Computed values

Ca2SnPBr3 [P4/mmm]; DFT-r2SCAN; calculated VBM–CBM gap 0.00 eV
Zr2Pt2S4Te3Se, sheet; HSE03; calculated VBM–CBM gap 0.00 eV
W₄SSe₇ [P3m1]; PBE0@PBE; calculated VBM–CBM gap 1.80 eV
rock-salt AgCl [Fm-3m], +3% biaxial strain in the (110) plane, other dimensions held; HSE06@PBE; calculated VBM–CBM gap 2.32 eV [experiment: unstrained AgCl (Fm-3m): band gap 3.25 eV (4.2 K, optical absorption)]